First-principles data

| crystal | symmetry | case | functional | result | measured |
|---|---|---|---|---|---|
| Cd1 F6 Zn2(110) surface | No. 60 | - | DFT-r2SCAN | surface energy σ 0.61 J/m2 | - |
| B1 Be1 Cu1 N8 Si4 Zn1 | No. 31 | substitutional Fe impurity at the B site (FeB) | derived from HSE06, and from the study of a defect (r2SCAN, against HSE06's band edges) | depth of the Fe acceptor level from the nearest band edge 2.22 eV | - |
| Mg2BiI | I-42d | - | r2SCAN+rVV10 | mean atomic volume 36.7 A^3/atom | - |
| ω-Hf | - | - | DFT-r2SCAN | mean atomic volume 22.1 A^3/atom | Hf (P63/mmc): volume 22.35 Å³/atom (diffraction) |